First-principles data

Task: estimate the r²SCAN result for Nb4AlC2 in P63/mmc.
Answer: bulk modulus 205 GPa

Q: What does r²SCAN give for Pm8Al3N6 in P2_1/m?
A: The bulk modulus is 112 GPa.

Q: What does HSE06 give for Cs2Li2Ge4Ta2O15 in R32?
A: The calculated least direct gap is 5.04 eV.

In the lab, Li3VO4 (Pmn21) shows a volume of 10.65 Å³/atom (diffraction).
Q: What does r2SCAN+U give for Li3VO4 in Pmn2_1?
A: The volume is 10.5 Å³ per atom.

Q: What does r2SCAN+U give for Ba2NiIrO6 in P3m1?
A: The mass that the first step gives off as O2 is 3.6 %.

Q: What does r²SCAN give for Nb2O5 in I-4?
A: The magnetic moment is 0.00 μB per atom.

Q: What does r²SCAN give for RbRh8Al6Te2 in P4/mmm?
A: The density is 7.51 g/cm³, the energy above competing phases is 8 meV/atom, the cohesive energy is 5.13 eV/atom and the states at Fermi level is 0.35 per eV per atom.

Task: estimate the r²SCAN result for TiWO5 in C2/m.
Answer: magnetic moment 0.00 μB per atom

Task: estimate the r2SCAN+rVV10, against HSE06's band edges result for Al replacing Si in Mg2SnSiN4 in Pc.
Answer: Al's acceptor level above the valence-band top 0.85 eV and defect's deepest level, from the nearer band edge 0.85 eV

Task: estimate the a fit to the RPA's screening (on r2SCAN's bands) result for AgAlTe2 in I-42d.
Answer: inverse range of the screening 1.16 Å⁻¹

Task: estimate the r2SCAN+rVV10 result for AgGe3Te4 in Pm.
Answer: magnetic moment 0.00 μB per atom

Q: What does r²SCAN give for ScMgFe2Ir4 (112) in P4/mmm?
A: The surface energy is 2.17 J/m².

Task: estimate the r2SCAN+rVV10 result for Cs2NaLi4SbTe2 (001) in I4/mmm.
Answer: semilocal ionisation energy 1.33 eV and semilocal electron affinity -0.21 eV

Q: What does r²SCAN give for Y6RhSe5 in C2/m (remark: the magnetic order is undecided)?
A: The largest atomic moment is 0.04 μB, the magnetisation is 0.02 T and the size of the spin polarisation at Fermi level is 35 %.

Q: What does r2SCAN+rVV10 give for BeCdZn2P8 in C2?
A: The formation energy is -0.27 eV per atom.

Task: estimate the r2SCAN+rVV10 result for a neutral vacant Se site in Y3Bi2Se in P-3m1.
Answer: change of the net moment by a vacancy 0.00 μB